DFT results

| Crystal | Symmetry | Case | Theory | Result | lab value |
|---|---|---|---|---|---|
| ThSi2-type YSi2 | - | +1% biaxial strain parallel to (001) | HISS | volume per atom 19 Å³ per atom | unstrained YSi2 (P6/mmm): volume = 17.71 Å³/atom (diffraction) |
| ordered Hg0.8Mg0.2S0.8Se0.2 | R3m, no. 160 | - | HISS | volume per atom 26 Å³ per atom | - |
| SiAsH | P3m1 | - | r2SCAN+rVV10 | formation energy per atom 0.0 eV atom⁻¹ | - |
| BaMn2Bi2 | I4/mmm, no. 139 | under 1.5 GPa pressure | DFT (PBEsol) | total magnetic moment per atom 0.0 Bohr magnetons per atom | - |